{"formula": "MnNi3 intermetallic", "sg": "P63/mmc, No. 194", "observed": "MnNi3 (Pm-3m): volume = 11.60 Å³/atom (diffraction)", "xc": "DFT (r2SCAN)", "volume [A^3/atom]": 11.2}
{"formula": "Ir2InGa2 intermetallic", "sg": "P4/mbm, No. 127", "xc": "DFT (r2SCAN)", "rigidity modulus [GPa]": 53.3, "modulus of elasticity in tension [GPa]": 146, "lateral contraction ratio ν": 0.37, "density ρ [g/cm3]": 13.3, "bulk modulus [GPa]": 180, "Ranganathan–Ostoja-Starzewski anisotropy index": 0.42}
{"formula": "BiAtBr4", "sg": "C2/c, No. 15", "xc": "r²SCAN+rVV10", "average QTAIM atomic volume of Bi [Å^3]": 22.0, "average QTAIM atomic volume of At [Å^3]": 46.7, "average QTAIM atomic volume of Br [Å^3]": 37.1}
{"formula": "DyAg(C2O4)(SO4)·H2O", "sg": "C2/m, No. 12", "xc": "r²SCAN+rVV10", "number of electrons in occupied 2p states per C atom": 1.9, "barycentre of the filled part of the C 2p band referenced to the valence band edge E_v [eV]": -7.21, "number of electrons in occupied 3p states per S atom": 1.2, "barycentre of the filled part of the S 3p band referenced to the valence band edge E_v [eV]": -6.90, "number of electrons in occupied 2p states per O atom": 4.8, "barycentre of the filled part of the O 2p band referenced to the valence band edge E_v [eV]": -3.99}
{"formula": "KTl2Sc3F12", "sg": "R-3m", "xc": "DFT (r2SCAN)", "ΔE_hull [meV/atom]": 16, "atomization energy per atom [eV atom⁻¹]": 5.16, "density ρ [g/cm3]": 4.31, "ΔE_f with SOC [eV atom⁻¹]": -3.602}
{"formula": "ScRh2Sn2 intermetallic", "sg": "Pmmn, No. 59", "xc": "DFT (r2SCAN)", "elastic stiffness C11 [GPa]": 209, "elastic stiffness C12 [GPa]": 94.9, "elastic stiffness C13 [GPa]": 111, "elastic stiffness C22 [GPa]": 203, "elastic stiffness C23 [GPa]": 78.5, "elastic stiffness C33 [GPa]": 201}
{"formula": "Pd2ZrGa", "sg": "Pmmn", "xc": "DFT (r2SCAN)", "imaginary part of the dielectric constant due to interband transitions at 3 eV": 15, "imaginary part of the dielectric constant due to interband transitions at 5 eV": 11}
{"formula": "ordered Cs0.5Na0.5SnBr3", "sg": "R3, No. 146", "xc": "r²SCAN+rVV10", "Sn–Br nearest-neighbor distance [Å]": 2.77, "Na–Br nearest-neighbor distance [Å]": 3.01, "Cs–Br nearest-neighbor distance [Å]": 3.56}